First-principles data

According to r2SCAN, ZrVGe2 (Pbam) (no spin) has a mean atomic volume of 16.5 A^3/atom.
According to r2SCAN+U, CrSr3F8 (#47) has a mean atomic volume of 15.0 A^3/atom.
According to r2SCAN+rVV10, FeY2S5 (#4) has a mean atomic volume of 19.2 A^3/atom.
According to r2SCAN+rVV10, Cd2BiK3O6 (#12) has a mean atomic volume of 15.0 A^3/atom.
According to r2SCAN+rVV10, Sn2La2O5 (#13) has a mean atomic volume of 18.3 A^3/atom.
At the r2SCAN+U level, Fe2Cu4O5 (#7) shows a mean atomic volume of 14.0 A^3/atom.
At the r2SCAN level, SrCu4O3 (C2/m) shows a mean atomic volume of 14.4 A^3/atom.
According to r2SCAN, NiPd3Au7 (Cm) has a mean atomic volume of 16.2 A^3/atom.
According to r2SCAN+U, NiCu3O4 (#51) has a mean atomic volume of 10.0 A^3/atom.
At the r2SCAN level, MnCr2Ge (#63) shows a mean atomic volume of 14.4 A^3/atom.
According to r2SCAN+rVV10, ZnGa2SiS6 (C2) (no spin) has a mean atomic volume of 21.1 A^3/atom.
According to r2SCAN+rVV10, VSb3S6 (Pmn21) has a mean atomic volume of 23.0 A^3/atom.
According to r2SCAN, ScAlTiO5 (Cm) has a mean atomic volume of 10.8 A^3/atom.
According to r2SCAN, double perovskite IrCaBa2O6 has a mean atomic volume of 14.7 A^3/atom. Measurements on it find a volume of 14.63 Å³/atom (298 K, diffraction).
According to r2SCAN, SrNi4Si (P4/nmm) has a mean atomic volume of 16.6 A^3/atom.
At the r2SCAN level, W6B (Cmcm) shows a mean atomic volume of 14.3 A^3/atom.
At the r2SCAN+rVV10 level, TaAuSbS5 (#2) shows a mean atomic volume of 22.2 A^3/atom.
At the r2SCAN level, beta-brass (ZnCu) shows a mean atomic volume of 12.4 A^3/atom. When it is measured, the volume is 12.77 Å³/atom (diffraction).
According to r2SCAN+U, Mn5Cu3LiO12 (#24) has a mean atomic volume of 10.0 A^3/atom.
At the r2SCAN level, TiGa2O2 (#51) shows a mean atomic volume of 13.7 A^3/atom.
According to r2SCAN, TaSr4P (#129) has a mean atomic volume of 41.0 A^3/atom.
At the r2SCAN+rVV10 level, PtO(SeO4) (C2/c) shows a mean atomic volume of 11.1 A^3/atom.
At the r2SCAN level, MoSc2O6 (#14) shows a mean atomic volume of 11.8 A^3/atom.
According to r2SCAN+rVV10, TaNb2Se5 (C2/m) has a mean atomic volume of 21.6 A^3/atom.